First-principles data

Task: estimate the HSE06 result for Ti8GaC4 [I4/m].
Answer: DOS near E_F (about ±0.4 eV) 0.402 states/eV per atom

Task: estimate the HSE06 result for Pd substituting for Ni in SrNi2Zn3 [P6/mmm] (1 in 12).
Answer: DOS near E_F (about ±0.4 eV) 0.388 states/eV per atom

Q: What does AM05 give for Pd6Sb2P [P31m]?
A: The DOS near E_F (about ±0.4 eV) is 0.533 states/eV per atom.

Task: estimate the HSE06 result for silicon-site antimony (site 3 of 4) in TiNi3Si4 [Pmc21] (with 6.25% antimony).
Answer: DOS near E_F (about ±0.4 eV) 0.301 states/eV per atom

Q: What does r2SCAN+SOC give for Sc6Si2Te3Se [P-1]?
A: The DOS near E_F (about ±0.4 eV) is 0.366 states/eV per atom.

Q: What does SG4 give for tantalum-site lead (site 2 of 3) in ZrTaC2 [P3m1] (1/9 substitution)?
A: The DOS near E_F (about ±0.4 eV) is 0.285 states/eV per atom.

Q: What does r²SCAN give for Fe substituting for Ir (site 2 of 2) in Ti6Ir7Al16 [Fm-3m] (1 in 7)?
A: The DOS near E_F (about ±0.4 eV) is 0.507 states/eV per atom, the spin polarization near the Fermi level is -17.14 %, the net spin magnetic moment per cell is 2.689 μ_B and the maximum site-projected spin moment is 1.856 μ_B.

Task: estimate the HSE06 result for Sc2HfGa5 [I4mm].
Answer: DOS near E_F (about ±0.4 eV) 0.342 states/eV per atom

Task: estimate the HSE06 result for Au2Ga2Sb [P63/mmc].
Answer: DOS near E_F (about ±0.4 eV) 0.317 states/eV per atom

Q: What does OFR2 give for L21 Co2FeSi?
A: The DOS near E_F (about ±0.4 eV) is 0.889 states/eV per atom, the spin polarization near the Fermi level is -60.22 % and the maximum site-projected spin moment is 2.881 μ_B.
When Co2FeSi (Fm-3m) is measured, the ordered moment is 2.6 μB (L2_1 full Heusler, for Fe, 300 K, XMCD at L2).

Q: What does HSE06 give for ZnRu7Si8 [Fd-3m] (dopants far apart)?
A: The DOS near E_F (about ±0.4 eV) is 0.171 states/eV per atom.

Task: estimate the TM result for Fe2Si3 [P-3m1].
Answer: DOS near E_F (about ±0.4 eV) 0.627 states/eV per atom

Q: What does SOGGA give for CaPd2Sn [P63/mmc]?
A: The DOS near E_F (about ±0.4 eV) is 0.510 states/eV per atom.

Task: estimate the EV93 result for Fe2CoGe [F-43m].
Answer: DOS near E_F (about ±0.4 eV) 0.610 states/eV per atom, spin polarization near the Fermi level -5.79 % and maximum site-projected spin moment 2.700 μ_B

Task: estimate the PBEsol result for nitrogen-site sulfur (next to 2 Cr) in U2CrN3 [Immm] (with 6.67% sulfur).
Answer: DOS near E_F (about ±0.4 eV) 1.352 states/eV per atom, spin polarization near the Fermi level 28.07 %, net spin magnetic moment per cell 8.025 μ_B and maximum site-projected spin moment 0.840 μ_B

Q: What does HSE06 give for gold-site platinum (14-fold site) in CaY2Au3 [P4/mmm] (1/12 substitution)?
A: The DOS near E_F (about ±0.4 eV) is 0.480 states/eV per atom.

Q: What does r2SCAN+SOC give for a neutral barium-site vacancy in BaPtIn5 [P4/mmm] (supercell of 28 atoms)?
A: The DOS near E_F (about ±0.4 eV) is 0.380 states/eV per atom.

Task: estimate the HSE12s result for a neutral gallium-site vacancy (10-fold site) in SrAg3Ga9 [P-1] (supercell of 26 atoms).
Answer: DOS near E_F (about ±0.4 eV) 0.279 states/eV per atom

Q: What does HSE03 give for Ca2Mg10Al3Ga [C2]?
A: The DOS near E_F (about ±0.4 eV) is 0.323 states/eV per atom.

Task: estimate the AM05 result for neutral silicon on the nickel site (next to 8 Ni and 4 Si) in Ni5Ga2Si [I4/mmm] (supercell of 32 atoms) (remark: doubtful: the average over energy may be far from the value at the Fermi level itself, and can even change the other way).
Answer: DOS near E_F (about ±0.4 eV) 0.533 states/eV per atom

Task: estimate the r²SCAN result for BaFe2Se4 [I4/m] (remark: not the ground state; doubtful).
Answer: DOS near E_F (about ±0.4 eV) 0.841 states/eV per atom

Q: What does rVV10 give for tin-site germanium (next to 4 Sn) in SiSn [I-4m2] (with 20% germanium)?
A: The DOS near E_F (about ±0.4 eV) is 0.058 states/eV per atom.

Q: What does HSE06 give for W2Pd3Pt3 [C222]?
A: The DOS near E_F (about ±0.4 eV) is 0.401 states/eV per atom.

Q: What does HSE06 give for a neutral Ni vacancy (site 2 of 2) in Ni6InSb [P-6m2] (24-atom cell)?
A: The DOS near E_F (about ±0.4 eV) is 0.470 states/eV per atom.